First-principles data

PaMnSi2 (Cmcm); DFT-r2SCAN; maximum magnetic moment on an individual atom 2.88 μ_B; net magnetization 0.00 T; magnitude of the spin polarisation P at the Fermi energy 0.00 %; E(lowest non-FM order) − E(FM) -30 meV per magnetic atom
triclinic Ti15VO24 (P1, no. 1); DFT-r2SCAN (remark: the magnetic order is undecided); maximum magnetic moment on an individual atom 1.76 μ_B; net magnetization 0.05 T; E(lowest non-FM order) − E(FM) 2 meV per magnetic atom
MnGeO3 (C2/c); r2SCAN+U+rVV10; maximum magnetic moment on an individual atom 4.21 μ_B; net magnetization 0.00 T; E(lowest non-FM order) − E(FM) -16.6 meV per magnetic atom; vs lab value: ordered moment = 4.29 μB (for Mn, 4 K, neutron powder diffraction)
triclinic Ca8La8Mn7Fe8ScO48 (P1, no. 1); r2SCAN+U; maximum magnetic moment on an individual atom 3.92 μ_B; net magnetization 0.77 T; magnitude of the spin polarisation P at the Fermi energy 100 %; E(lowest non-FM order) − E(FM) 10 meV per magnetic atom